Within rVV10, the Ir-In compound Ir$_{7}$In (#225) (remark: doubtful) is found to have an electronic density of states near the Fermi level (within about 0.2 eV) of 0.860 states/eV per atom.

Within mBEEF, the Zr-Mo-Rh compound Zr$_{3}$MoRh$_{2}$ (#123) is found to have an electronic density of states near the Fermi level (within about 0.2 eV) of 0.622 states/eV per atom.

Within PBEsol+SOC, β-tin (#141) is found to have an electronic density of states near the Fermi level (within about 0.2 eV) of 0.482 states/eV per atom and a mean carrier speed at the Fermi energy of 12.30 10⁵ m/s.

Within hybrid DFT (HSE06), chalcopyrite silver aluminum selenide (#122) (uniaxially strained by +2% along [001], zero transverse strain) (remark: without LO-TO splitting) is found to have a highest Γ-point phonon frequency of 354 cm^-1.

alpha-silicon nitride (#159) was studied in hybrid DFT (HSE06), where its calculated band gap E$_{g}$ equals 6.14 eV. When it is measured, the optical gap is 5.6 eV (powder, diffuse reflectance edge).

Within hybrid DFT (HSE06), La$_{2}$Ge$_{2}$Se (#166) (remark: without LO-TO splitting) is found to have a highest Γ-point phonon frequency of 179 cm^-1.

the La-Y-In compound LaY$_{2}$In$_{3}$ (#123) was studied in hybrid DFT (HSE06), where its calculated band gap E$_{g}$ equals 0.00 eV.

Within PET-MAD-S 1.6 (machine-learned potential), Al3AsSb2 (P3m1) (-1.6% biaxial strain in the (0001) plane) is found to have a strain-induced change in total energy of 5.324 meV per atom and an average in-plane stress (tensile positive) of -1.993 GPa.

gallium tin telluride (Ga$_{2}$SnTe) (#122) was studied in DFT (PBEsol), where its elastic stiffness coefficient c$_{44}$ equals 29.78 GPa, its ν$_{H}$ equals 0.269, its v$_{L}$ (polycrystal) equals 3.702 km s⁻¹, its polycrystalline shear wave velocity equals 2.082 km s⁻¹ and its θ$_{D}$^el equals 223.0 K.

FeB-type manganese monoboride (#62) ((100)-plane biaxial strain: +2%, cell clamped out of plane) was studied in DFT (r2SCAN), where its average nearest-neighbour interatomic distance equals 2.005 angstrom, its shortest bond length from Mn to its first coordination sphere equals 2.186 angstrom and its first-shell Mn bond distance (max.) equals 2.269 angstrom.

YSi2 (P6/mmm) (+1.2% shear strain between [0001] and [1-100]) was studied in TPSS, where its electronic density of states near the Fermi level (within about 0.2 eV) equals 0.570 states/eV per atom and its mean carrier speed at the Fermi energy equals 7.169 10⁵ m/s.

Within hybrid DFT (HSE06), Cd$_{2}$SSe (#115) (under biaxial strain of +3% in the (110) plane) is found to have a calculated band gap E$_{g}$ of 1.57 eV.

Within MACE-MPA-0 (machine-learned potential), lithium ruthenium boride (LiRu$_{2}$B$_{2}$) (#127) is found to have a bulk modulus B of 289 GPa.

the La-Zn-Al compound La$_{2}$Zn$_{3}$Al (#8) was studied in DFT-LDA, where its electronic density of states near the Fermi level (within about 0.2 eV) equals 0.699 states/eV per atom.

Within TM, hafnium zirconium titanium nitride (Hf$_{2}$Zr$_{3}$TiN$_{6}$) (#189) is found to have an average volume per atom of 11.4 A^3/atom.

orthorhombic yttrium indium oxide (under biaxial strain of +1.5% in the (001) plane) was studied in CHGNet 0.3.0+D3(BJ) (machine-learned potential), where its average volume per atom equals 13.3 A^3/atom. Experimentally, unstrained YInO3 (P63cm) has a volume of 13.86 Å³/atom (diffraction).

Ba2BeN2 (I4/mmm) (-1.5% uniaxial strain along [100]) was studied in DFT (r2SCAN), where its wavenumber of the lowest-lying optical phonon at the Brillouin zone centre (negative if imaginary) equals 70.51 cm^-1.

lead mercury tin selenide (Pb$_{2}$HgSnSe$_{4}$) (#10) was studied in PET-OMAD-S (machine-learned potential), where its E$_{form}$ equals -0.39 eV per atom.

BaMg2O3 (Immm) (-0.75% biaxial strain in the (010) plane) was studied in DFT (r2SCAN), where its strain-induced change in total energy equals 1.127 meV per atom and its average in-plane stress (tensile positive) equals -1.619 GPa.

Within HISS, Pb$_{3}$Ge$_{2}$Si (#156) is found to have a calculated band gap E$_{g}$ of 0.00 eV.

Na2AgCl3 (Immm) (-2% biaxial strain in the (001) plane) was studied in PBEsol+D3(BJ), where its strain-induced change in total energy equals 3.274 meV per atom and its average in-plane stress (tensile positive) equals -1.222 GPa.

magnesium zinc oxide (MgZnO$_{2}$) (#166) was studied in MACE-MPA-0 (machine-learned potential), where its average volume per atom equals 9.9 A^3/atom.

LaAg2GeSi (I4mm) (+2.4% biaxial strain in the (001) plane, other dimensions held) was studied in HISS, where its calculated band gap E$_{g}$ equals 0.00 eV.

scandium aluminum nitride (ScAlN$_{2}$) (#141) (at 12 GPa) was studied in hybrid DFT (HSE06), where its calculated band gap E$_{g}$ equals 2.03 eV.